First-principles data

| formula | space group | system | theory | result | experiment |
|---|---|---|---|---|---|
| CsYTe3O8 | R-3 | - | r2SCAN0 | enthalpy of formation -1.78 eV/atom | - |
| hexagonal Mn3Ge | - | - | r2SCAN+D3 | net magnetization 0.64 μ_B/atom | Mn3Ge (D0_22, I4/mmm): saturation moment per atom 0.23 μB (298 K, composition Mn3.4Ge) |
| demicheleite-(Br) (BiSBr) | - | - | r2SCAN-L | V/N 28.6 Å³ per atom | volume 26.00 Å³/atom (diffraction) |
| orthorhombic Ru3Ba4O10 | #64 | - | MS2 | m_spin(Ru) 0.90 Bohr magnetons | ordered moment 1 μB (for Ru, roughly, the largest, on the Ru at the trimers' ends) |
| chalcopyrite InCuS2 | #122 | - | vdW-DF2 | compressional wave velocity vp 4.36 km/s; transverse sound velocity vt 2.28 km/s; θ_Debye 260 K | Debye temperature 273 K (T -> 0 K) |
| β-MoAg2O4 | - | - | r2SCAN+rVV10 | enthalpy of formation -1.32 eV/atom | formation enthalpy -839.3 kJ/mol, or -1.243 eV/atom |
| CuAl2-type NiZr2 | - | - | HSEsol | V/N 17.8 Å³ per atom | volume 18.47 Å³/atom (diffraction) |
| B20 CoSi | P213 | - | HSEsol | net magnetization 0.00 μ_B/atom | - |
| C15 Ir2La | - | - | r2SCAN+rVV10 | enthalpy of formation -0.77 eV/atom | - |
| InN | - | - | r²SCAN | second-order elastic constant C66 57.1 GPa | InN (P63mc): C66 58 GPa (film, grazing-incidence inelastic x-ray scattering) |
| demicheleite-(Cl) (BiSCl) | Pnma | - | r2SCAN+D4 | unit cell dimension a 7.832 angstrom; cell length b 3.994 angstrom; c lattice constant 10.006 angstrom | a = 7.75, b = 3.994, c = 9.976 Å (powder X-ray diffraction, on the paper's own axes) |
| kagome Sn2Fe3 | - | - | HSE06 | V/N 17.4 Å³ per atom | - |
| monoclinic WO2 | - | - | revTPSS | unit cell dimension a 5.586 angstrom; cell length b 4.926 angstrom; c lattice constant 5.682 angstrom; interaxial angle β 121.07 ° | a = 4.86, c = 2.77 Å (distorted rutile, rutile-type subcell of distorted form, on the paper's own axes) |
| rhodochrosite (MnCO3) | #167 | - | revPBE, Reuss's bound, as under hydrostatic pressure | bulk elastic modulus 82 GPa | bulk modulus 107 GPa |
| CaTi2O4-type Cr2MgO4 | - | - | rev-vdW-DF2 | V/N 9.3 Å³ per atom | Cr2MgO4 (Fd-3m): volume 10.33 Å³/atom (diffraction) |
| rock-salt LiCl | - | on the r2SCAN structure | DD-r2SCANH | calculated minimum direct band gap 9.78 eV | band gap 9.5 eV (NaCl structure, approximate value) |
| α-SnO | - | - | PBE0 | calculated band gap 1.40 eV | band gap 0.7 eV |
| monoclinic AlCl3 | #12 | - | MACE-MPA-0 (a learned potential that was trained on PBE), at its own relaxed structure and not DFT's | enthalpy of formation -1.50 eV/atom | formation enthalpy -704.2 kJ/mol (298.15 K) |
| orthorhombic BaI2 | Pnma | - | PBEsol | enthalpy of formation -1.82 eV/atom | formation enthalpy -602 kJ/mol, or -2.08 eV/atom (298 K) |
| orthorhombic Re3B | #63 | - | r2SCAN+rVV10 | V/N 12.2 Å³ per atom | volume 12.21 Å³/atom (diffraction) |
| hexagonal TaSi2 | - | - | r2SCAN+D4 | unit cell dimension a 4.767 angstrom; c lattice constant 6.543 angstrom | a = 4.783, c = 6.565 Å (hexagonal) |
| monoclinic double perovskite NbInSr2O6 | - | - | PBE0 | V/N 13.3 Å³ per atom | volume 13.36 Å³/atom (diffraction) |
| orthorhombic Fe2BaSe3 | #62 | - | B3LYP | calculated band gap 2.32 eV | band gap 0.25 eV (single crystal, 300 K, optical conductivity onset from reflectivity) |
| GdN | Fm-3m | - | r2SCANh | m_spin(Gd) 6.95 Bohr magnetons | GdN (Fm-3m): ordered moment 7 μB (film, 79.4 nm, for Gd, SQUID saturation magnetisation) |